Calculated properties

- GeSiSO3 (#1): GGA-PBEsol atomic volume 17.1 Å3/atom
- V2TiH4 (#88): GGA-PBE atomic volume 7.6 Å3/atom
- TiMo2HfO8 (#10): GGA-PBEsol atomic volume 11.3 Å3/atom
- Ga2NP (Pmn21): MACE-MPA-0+D3(BJ) (machine-learned potential) atomic volume 15.3 Å3/atom
- CoVSi (#62): PET-OMAD-S (machine-learned potential) atomic volume 11.7 Å3/atom; vs observed: volume 12.23 Å³/atom (293 K, diffraction)
- Si2SnGe (#157): GFN1-xTB (tight binding) atomic volume 24.8 Å3/atom
- rutile (titanium(IV) oxide): r²SCAN atomic volume 10.4 Å3/atom; vs observed: volume 10.41 Å³/atom (diffraction)
- W2CaBaO8 (#82): PET-OMat-S (machine-learned potential) atomic volume 15.7 Å3/atom
- SnZrS4 (#10): CHGNet 0.3.0+D3(BJ) (machine-learned potential) atomic volume 22.0 Å3/atom
- Ga3AsP2O12 (C2): r²SCAN atomic volume 13.1 Å3/atom
- delafossite copper indium oxide (#166): SevenNet-0 (machine-learned potential) atomic volume 14.2 Å3/atom; vs observed: volume 13.60 Å³/atom (diffraction)
- NiCaGeH (#129): GGA-PBE atomic volume 15.6 Å3/atom; vs observed: volume 15.52 Å³/atom (diffraction)